DFT results

K2HgGeSe4 [I-42m] by HSE06 hybrid DFT -> lattice parameter a 8.121 angstrom, c 6.932 angstrom, crystal density 4.847 g/cm^3, mean nearest-neighbour (NN) spacing 2.672 angstrom
β-PbO [Pbcm], -1% uniaxial strain along [010] by r²SCAN+rVV10 -> lattice parameter a 5.927 angstrom, b-axis lattice constant 5.447 angstrom, c 4.735 angstrom, crystal density 9.699 g/cm^3, mean nearest-neighbour (NN) spacing 2.233 angstrom, shortest O–X distance (X in the first shell) 2.233 angstrom; vs measured: PbO (Pbcm): a = 5.893, b = 5.49, c = 4.753 Å (diffraction, on the paper's own axes); unstrained PbO (massicot, Pbcm): density = 9.4 g/cm³ (powder, pigment)
alpha-SnS [Pnma], +0.8% biaxial strain in the (001) plane by r2SCAN meta-GGA -> lattice parameter a 11.48 angstrom, b-axis lattice constant 3.990 angstrom, c 4.490 angstrom, crystal density 4.870 g/cm^3, mean nearest-neighbour (NN) spacing 2.628 angstrom, shortest Sn–X distance (X in the first shell) 2.628 angstrom; vs measured: SnS (orthorhombic, Pnma): a = 4.329 Å (a, setting, XRD, on the paper's own axes); unstrained SnS (orthorhombic, Pnma): density = 5.08 g/cm³
ordered Pd4Ga3Sn0.5Ge0.5 [R3] by r2SCAN meta-GGA -> lattice parameter a 7.011 angstrom, c 17.29 angstrom, crystal density 9.887 g/cm^3, mean nearest-neighbour (NN) spacing 2.567 angstrom, shortest Pd–X distance (X in the first shell) 2.540 angstrom, first-shell Pd bond distance (max.) 3.134 angstrom
C4H7BrINTe2 [Cc], at 3 GPa by HSE06 hybrid DFT -> lattice parameter a 16.78 angstrom, b-axis lattice constant 5.906 angstrom, c 12.13 angstrom, crystal density 3.892 g/cm^3, mean nearest-neighbour (NN) spacing 1.456 angstrom, shortest I–X distance (X in the first shell) 2.732 angstrom
WFeNi6 [P4/mmm] by DFT (PBEsol) -> lattice parameter a 3.550 angstrom, c 7.054 angstrom, crystal density 11.06 g/cm^3, mean nearest-neighbour (NN) spacing 2.493 angstrom, shortest Ni–X distance (X in the first shell) 2.487 angstrom, first-shell Ni bond distance (max.) 2.517 angstrom
MgCd3Zn2Se6 [Cm], -0.5% biaxial strain in the (001) plane by r2SCAN meta-GGA -> lattice parameter a 15.53 angstrom, b-axis lattice constant 4.174 angstrom, c 10.08 angstrom, crystal density 5.099 g/cm^3, mean nearest-neighbour (NN) spacing 2.522 angstrom, shortest Mg–X distance (X in the first shell) 2.546 angstrom
TaW2CN2 [P3m1] by r2SCAN meta-GGA -> lattice parameter a 2.918 angstrom, c 8.585 angstrom, crystal density 15.44 g/cm^3, mean nearest-neighbour (NN) spacing 2.185 angstrom
chalcopyrite AgInS2 [I-42d] by r2SCAN meta-GGA -> lattice parameter a 5.891 angstrom, c 11.33 angstrom, crystal density 4.846 g/cm^3, mean nearest-neighbour (NN) spacing 2.499 angstrom; vs measured: a = 5.828, c = 11.19 Å (chalcopyrite, L.T., 298 K), density = 5 g/cm³ (chalcopyrite, low-temperature form)
In7P5Sb2 [R3m] by r2SCAN meta-GGA -> lattice parameter a 4.303 angstrom, c 74.11 angstrom, crystal density 5.040 g/cm^3, mean nearest-neighbour (NN) spacing 2.591 angstrom
Ga2TeS [R3m], -3% uniaxial strain along [1-100] by HSE06+D3 -> lattice parameter a 3.775 angstrom, c 24.77 angstrom, crystal density 4.784 g/cm^3, mean nearest-neighbour (NN) spacing 2.442 angstrom, shortest Ga–X distance (X in the first shell) 2.375 angstrom, first-shell Ga bond distance (max.) 2.597 angstrom
BeZn2SeTe2 [Imm2] by HSE06 hybrid DFT -> lattice parameter a 4.092 angstrom, b-axis lattice constant 12.39 angstrom, c 5.823 angstrom, crystal density 5.332 g/cm^3, mean nearest-neighbour (NN) spacing 2.420 angstrom
MgIr2Ga2 [P4/mbm], at 3 GPa by r2SCAN meta-GGA -> lattice parameter a 7.193 angstrom, c 2.869 angstrom, crystal density 12.27 g/cm^3, mean nearest-neighbour (NN) spacing 2.569 angstrom, shortest Mg–X distance (X in the first shell) 2.800 angstrom, first-shell Mg bond distance (max.) 3.052 angstrom
Mg2ZrRh4Ge [P4/mmm] by r2SCAN meta-GGA -> lattice parameter a 4.321 angstrom, c 6.414 angstrom, crystal density 8.654 g/cm^3, mean nearest-neighbour (NN) spacing 2.664 angstrom
SrCuMnGe2 [I-4m2], +2% uniaxial strain along [001] by DFT (PBEsol) -> lattice parameter a 4.183 angstrom, c 10.65 angstrom, crystal density 6.264 g/cm^3, mean nearest-neighbour (NN) spacing 2.622 angstrom, shortest Mn–X distance (X in the first shell) 2.464 angstrom, first-shell Mn bond distance (max.) 2.464 angstrom
La4Ag3Au [P4/mmm], at 2 gigapascals by r2SCAN meta-GGA -> lattice parameter a 3.770 angstrom, c 15.00 angstrom, crystal density 8.381 g/cm^3, mean nearest-neighbour (NN) spacing 3.241 angstrom, shortest Au–X distance (X in the first shell) 3.224 angstrom, first-shell Au bond distance (max.) 3.224 angstrom